formula & space group & functional & V/N [Å^3/atom] & measured \\
\hline
monoclinic AgFe$_{2}$S$_{3}$ & P2$_{1}$/c, monoclinic & r2SCAN & 21 & volume 20.59 Å³/atom (diffraction) \\
MnPd6Sb & P4/mmm & r2SCAN & 16 & - \\
hexagonal VNi$_{3}$Pt$_{3}$ & P6$_{3}$/m, hexagonal & r2SCAN & 13 & - \\
Sc2ZrRh3 & Cmmm & r2SCAN & 17 & - \\
Y4InSnC2 & P-6m2 & r2SCAN & 23 & - \\
Na2Ag2HfTe4 & C2/m & r2SCAN+rVV10 & 27 & - \\
tetragonal CaMg$_{4}$In$_{5}$ & P4/mmm, tetragonal & r2SCAN & 24 & - \\
YPb3 & Pm-3m & r2SCAN & 29 & volume 28.05 Å³/atom (diffraction) \\
rhombohedral HgGa$_{4}$Sb$_{4}$Te & R3m, rhombohedral & r2SCAN+rVV10 & 30 & - \\
tetragonal Ac$_{2}$MgGa$_{7}$ & P-4m2, tetragonal & r2SCAN & 22 & - \\
hexagonal Ba$_{3}$PtIn$_{3}$Sn$_{2}$ & P-62m, hexagonal & r2SCAN & 31 & - \\
C7H18N2O6 & P21 & r2SCAN+rVV10 & 8 & - \\
orthorhombic Ba$_{6}$Ga$_{2}$Bi & Immm, orthorhombic & r2SCAN & 44 & - \\
LiLaNiP2 & P4/nmm & r2SCAN & 17 & - \\
RuNaF5 & C2/c, monoclinic & r2SCAN & 15 & - \\
Ni2CuZn9 & P-1 & r2SCAN & 13 & - \\
trigonal Zr$_{3}$VIn$_{2}$C$_{2}$ & P3m1, trigonal & r2SCAN & 17 & - \\
Ti2Fe3Al & P4/mmm & r2SCAN & 12 & - \\
SnEuTeO6 & P312, trigonal & r2SCAN & 14 & - \\
Li2GeTeO6 & R3 & r2SCAN & 10 & - \\
triclinic SrNpO$_{2}$(SeO$_{3}$)$_{2}$ & P-1, triclinic & r2SCAN+U & 16 & - \\
CrBiTe2 & R-3m, rhombohedral & r2SCAN+rVV10 & 29 & - \\
trigonal SrPdUO$_{6}$ & P-31c, trigonal & r2SCAN & 15 & - \\
RbAgMnCl6 & C2 & r2SCAN+U+rVV10 & 29 & - \\